When AgLu2CuSe4 [P3m1, no. 156] is calculated with HSE06, the cell volume per atom is 24.3 Å³ per atom.

We ran r²SCAN+rVV10 on Ac2Ni2Cl [P-6m2, no. 187] and found that its cell volume per atom is 25.4 Å³ per atom.

When PbB4O7 [Pmn2_1, no. 31] is calculated with r2SCAN, the cell volume per atom is 8.6 Å³ per atom. In experiments on it, the volume is 8.58 Å³/atom (293 K, diffraction).

When LiSbSCl2 [Cmcm, no. 63] is calculated with r²SCAN+rVV10, the cell volume per atom is 21.7 Å³ per atom.